DFT results

1. RbCaF3 [Pm-3m]: HSEsol C33 121 GPa, C44 20.7 GPa, C66 20.7 GPa
2. S3 Th2 [Pnma, no. 62]: GGA-PBEsol volume per atom 22 Å3/atom; vs lab value: volume = 23.61 Å³/atom (diffraction)
3. Cr2 O4 Zn1 [Fd-3m, no. 227]: GGA-PBEsol a-axis length 8.265 Å; vs lab value: a = 8.32 Å (spinel)
4. 1T-PdTe2: SCAN volume per atom 24 Å3/atom; vs lab value: volume = 23.90 Å³/atom (113 K, diffraction)